Simulation summary

DFT (LDA) predicts that TaNbO₅ (P2/m, #10) has a V/N of 13.5 Å3/atom.
Tersoff (force field) gives wurtzite Si₀.₅Ge₀.₅ (-3% [11-20] uniaxial strain) (remark: without LO-TO splitting) a highest Γ-point phonon frequency of 465 cm⁻¹. Experiment gives Si0.5Ge0.5 (diamond-type random alloy, Fd-3m) a highest zone-centre phonon of 490 cm⁻¹ (film, 300 K, Raman scattering).
DFT-HSE06 gives ordered GaTe₀.₅Se₀.₅ (P-3m1, #164) (-2.4% [0001] uniaxial strain) a calculated bandgap energy of 0.92 eV. In the lab, GaTe0.5Se0.5 (alloy, monoclinic, C2/m) shows a band gap of 1.8 eV (nanostructure, photoluminescence).
DFT-r2SCAN predicts that ErVO₄ (erbium vanadate) (I-4m2, #119) (using the ErTaO₄ cell parameters) has a D(E) averaged from about 0.2 eV below to about 0.2 eV above EF of 0.924 states/eV per atom, a spin polarisation in the vicinity of the Fermi level of -96.74 % and a maximum spin magnetic moment on a single atom of 2.927 Bohr magnetons.
r2SCAN+D3(BJ)-ATM predicts that HfSn3O8 (C222) has a calculated bandgap energy of 3.17 eV.
PET-OMat-S (machine-learned potential) gives CoPd₂Ni₃ (Amm2, #38) ((001) biaxial strain, ε = -1.2%) a V/N of 12.3 Å3/atom.
DFT-PBE gives LaYAl₂O₆ (I-42m, #121) ((001) biaxial strain, ε = +1.6%) (remark: doubtful) a directionally averaged hole effective mass (harmonic mean) of 2.369 mₑ.
BLYP gives orthorhombic TiNiSi (Pnma, #62) (+3% [010] uniaxial strain) a D(E) averaged from about 0.4 eV below to about 0.4 eV above EF of 0.605 states/eV per atom.